Benchmark for Pb3FeF9·H2O (P-1)

Volume. Measurements give 13.47 Å³/atom (293 K, diffraction). Calculations give 13.39 Å³/atom with r²SCAN+U.